{"compound": "CaLa3Sn2", "space_group": "#164", "method": "DFT-r2SCAN", "formation energy [eV/atom]": -0.68}
{"compound": "hexagonal antiperovskite Ba3NBi", "method": "DFT-PBE", "highest zone-centre vibration of the computed cell [cm⁻¹]": 421.9}
{"compound": "In2GaAl2PAs4", "space_group": "Cm", "method": "DFT-r2SCAN", "remark": "doubtful: it includes the strain energy of another functional's geometry", "energy of mixing from In3Al2PAs4 and Ga3Al2PAs4 in the Cm structure [meV/atom]": 8.871}
{"compound": "MgZnGe4O10", "space_group": "#38", "method": "DFT-PBE", "electron effective mass [m_e]": 0.25}
{"compound": "PdCu5", "space_group": "C2/m", "system": "(100) surface, 19.0 Å film", "method": "DFT-PBE", "surface energy [J/m2]": 1.40}
{"compound": "α-aluminum(001) surface", "system": "slab thickness = 6.0 Å", "method": "WC", "remark": "doubtful", "density of states within about 0.2 eV of the Fermi level [states/eV per atom]": 0.375}
{"compound": "CsCl-type MgRh", "space_group": "Pm-3m", "method": "DFT-PBE", "density of states within about 0.4 eV of the Fermi level [states/eV per atom]": 0.695}
{"compound": "BaSbBr(010) surface", "space_group": "#43", "system": "slab thickness = 10.2 Å", "method": "PW91", "electron affinity [eV]": 3.21}
{"compound": "beta-TaNO", "space_group": "#14", "method": "DFT-r2SCAN", "calculated smallest direct gap [eV]": 2.532, "expt.": "smallest direct gap 2.67 eV (powder, optical)"}
{"compound": "GeSi2(010) surface", "space_group": "#44", "system": "11.7 Å thick hydrogen-passivated film", "method": "DFT-r2SCAN", "distance between the film's outermost nuclei other than H [Å]": 9.666, "shortest distance between two atoms other than H [Å]": 2.346}
{"compound": "boron nitride (BN)", "space_group": "#187", "method": "HSE06@PBE", "calculated band gap [eV]": 5.63, "expt.": "optical gap 6.04 eV (deep-UV cryogenic micro-photoluminescence of the exciton)"}
{"compound": "SnSiO4", "space_group": "Cmmm", "method": "PBE0", "calculated band gap [eV]": 4.85}
{"compound": "Nb2WCN2", "space_group": "#156", "system": "V_{Nb}^{0} (next to 6 N), vs. pure elements, 24 atoms/cell", "method": "PET-MAD-S 1.6 (machine-learned potential)", "formation energy [eV]": 2.66}
{"compound": "rock-salt strontium sulfide(110) surface", "space_group": "#225", "system": "slab thickness = 12.8 Å", "method": "DFT-PBEsol", "remark": "doubtful: it includes the strain energy of another functional's geometry", "surface energy [J/m2]": 0.88}
{"compound": "HfMoN2", "space_group": "P-6m2", "method": "DFT-PBEsol", "density of states within about 0.4 eV of the Fermi level [states/eV per atom]": 0.533}
{"compound": "CoWMo2Si8", "space_group": "#71", "method": "revPBE", "remark": "doubtful: it includes the strain energy of another functional's geometry", "formation energy [eV/atom]": -0.29}
{"compound": "Ga2Al2P3As", "space_group": "#160", "system": "Al_{Ga}^{0} (next to 4 P), simulation box of 32 atoms", "method": "DFT-PBEsol", "mean outward shift of the defect site's first shell of neighbours [Å]": 0.003, "largest shift of a host atom [Å]": 0.005}
{"compound": "MgCdZnO3", "space_group": "Imm2", "system": "Sb substituting for Cd, 1 in 5", "method": "r2SCAN+rVV10", "remark": "doubtful: it includes the strain energy of another functional's geometry", "substitution energy [eV]": 1.62}
{"compound": "RbSrCO3F", "space_group": "#187", "method": "DFT-PBEsol", "formation energy [eV/atom]": -2.49}
{"compound": "cubic Laves phase YIr2", "system": "Cu_{Ir}, 1 out of 16", "method": "DFT-PBEsol", "lattice constant a [Å]": 7.480, "mean distance from the doped site to its 6 nearest neighbours [Å]": 2.617, "change in volume per atom [%]": -0.633}
{"compound": "wurtzite boron phosphide(11-20) surface", "system": "slab thickness = 9.5 Å", "method": "RPBE", "electron affinity [eV]": 4.23}
{"compound": "CsRbPb2Cl3IBr2", "space_group": "#25", "method": "DFT-PBE", "remark": "doubtful: it includes the strain energy of another functional's geometry", "formation energy [eV/atom]": -1.53}
{"compound": "Pt2S2SeTe", "space_group": "Cm", "system": "(010) surface, 3.8 Å film", "method": "DFT (LDA)", "mean distance to the nearest neighbour [Å]": 2.259, "distance between the film's outermost nuclei [Å]": 2.960, "shortest distance between two atoms [Å]": 2.206}
{"compound": "CaH2O2", "space_group": "P-3m1", "system": "P substituting for O, 1 in 12", "method": "r2SCAN+rVV10", "net spin moment of the cell [μB]": 1, "largest spin moment on one atom [μB]": 0.383}
{"compound": "bismuth oxytelluride (Bi2O2Te)", "space_group": "#139", "system": "(101) facet, slab thickness = 7.6 Å", "method": "DFT-r2SCAN", "mean distance to the nearest neighbour [Å]": 2.343, "distance between the film's outermost nuclei [Å]": 5.894, "shortest distance between two atoms [Å]": 2.138}
{"compound": "Pb2CGe", "space_group": "P-4m2", "method": "WC", "density of states within about 0.4 eV of the Fermi level [states/eV per atom]": 0.342}
{"compound": "ordered Si0.5Ge0.5", "space_group": "#38", "system": "B_{Si} (next to 4 Ge), -1.2% biaxial strain in the (100) plane (cubic {110}), 1 in 16 substituted", "method": "DFT (LDA)", "remark": "doubtful: it includes the strain energy of another functional's geometry", "substitution energy [eV]": 0.90}
{"compound": "ordered Ga0.5Al0.5N", "space_group": "#8", "system": "V_{Ga}^{0} (site 1 of 3), simulation box of 36 atoms", "method": "PBE0@PBE", "calculated widest gap near the Fermi level [eV]": 2.123, "calculated gap between filled and empty levels [eV]": 1.206, "net spin moment of the cell [μB]": 3, "largest spin moment on one atom [μB]": 0.228}
{"compound": "Al2NP", "space_group": "#166", "method": "DFT-r2SCAN", "density of states within about 0.2 eV of the Fermi level [states/eV per atom]": 0.176, "mean Fermi velocity [10⁵ m/s]": 8.213}
{"compound": "Al2AsP", "space_group": "P21/m", "method": "DFT-PBE", "calculated band gap [eV]": 0.45}
{"compound": "Rb3Cr2Cl9", "space_group": "#194", "system": "Cr_{i}^{0}, simulation box of 28 atoms", "method": "DFT-PBEsol", "largest shift of a host atom [Å]": 0.224}
{"compound": "AlSb", "space_group": "F-43m", "system": "(110) surface, 17.6 Å film", "method": "DFT-HSE06", "ionization potential [eV]": 5.26, "expt.": "ionisation energy 5.15 eV (single crystal, (110) face, photoelectric threshold)"}